compound; symmetry; system; theory; result; lab value
ilmenite O3SnZn; -; -; r²SCAN+rVV10; calculated direct band gap 2.267 eV; optical gap 3.7 eV (at an unstated temperature, by optical absorption)
S2Se4Zr3; R3, rhombohedral; under uniaxial strain of -1% in the [0001] direction; rVV10; calculated direct band gap 1.067 eV; -
KNbTe2; P63/mmc, hexagonal; -; DD-r²SCANH; calculated direct band gap 1.168 eV; -
Al7As6Sb; R3m, rhombohedral; -; r²SCAN50+SOC; calculated direct band gap 3.515 eV; -
AlMg2NaS4; I-42m, tetragonal; -1.2% isotropic strain within the (100) plane; DSH; calculated direct band gap 5.589 eV; -
Ag2Cu2Te4Ti; I-42m, tetragonal; -1.5% isotropic strain within the (001) plane; r²SCAN0; "calculated direct band gap 2.628 eV; strain energy 2.269 meV per atom; ⟨σ∥⟩ (tension positive) -0.915 GPa"; -
Cl6LiRb2Sc; Fm-3m, cubic; -; CAM-B3LYP; calculated direct band gap 8.516 eV; -
ordered InP0.75As0.25; P3m1, trigonal; -; PBEsol+D3; calculated direct band gap 0.457 eV; -